First-principles data

We ran DFT-r2SCAN on the (100) face of Cu6TaO8 (I422) and found that its O adsorption energy (r2SCAN) is 2.08 eV, its OOH adsorption energy (r2SCAN) is 3.49 eV and its difference in adsorption energy (O minus OOH) at the r2SCAN level is -1.41 eV.

We ran DFT-HSE06 on titanium disilicide (I4_1/amd) and found that its calculated energy band gap is 0.00 eV. In the lab, TiSi2 (Fddd) shows a band gap of 0 eV (a metal, no gap).

When a neutral N-site vacancy (V_N) in Li2MgHf2N4 (Pm) is calculated with DFT-r2SCAN, the change in net magnetic moment per vacancy is 0.00 μ_B.

We ran r2SCAN+U on beta-MnTe2O5 and found that its maximum local magnetic moment is 4.25 μ_B, its saturation magnetization is 0.00 T and its energy of the lowest non-ferromagnetic order relative to the ferromagnetic state is -2 meV per magnetic atom.

When the (011) face of InIr3Te2S3 (P2_12_12_1) is calculated with r2SCAN+rVV10, the workfunction is 4.62 eV.

When Zr10C5As6 (R-3m) is calculated with DFT-r2SCAN, the modulus of rigidity (G) is 95 GPa and the Young's modulus of elasticity is 238 GPa.

When Ni13IrO14 (R-3) is calculated with r2SCAN+U, the net magnetization is 0.04 Bohr magnetons per atom.

When BiMo2O7 (P2/c) is calculated with DFT-r2SCAN, the density is 6.39 g/cm3, the signed distance to the hull of all other phases (positive above) is 40 meV atom⁻¹ and the cohesive energy per atom is 5.25 eV/atom.

We ran DFT-r2SCAN on a neutral Rh-site vacancy (V_Rh) in Rh3GaSb (P4/nmm) and found that its change in net magnetic moment per vacancy is 0.00 μ_B.

When Cd3SnTe5 (P1) is calculated with DFT-HSE06, the calculated E_g^dir is 1.26 eV.

We ran DFT-r2SCAN on Yb4Ta6C9 (P2/m) and found that its average volume per atom is 13.0 Å³ per atom.

We ran r2SCAN+rVV10 on gallium(II) sulfide (R-3m) and found that its calculated energy band gap is 1.94 eV. In experiments on GaS (3-layer polytype, R-3m), the band gap is 2.55 eV (film, room-temperature photoluminescence).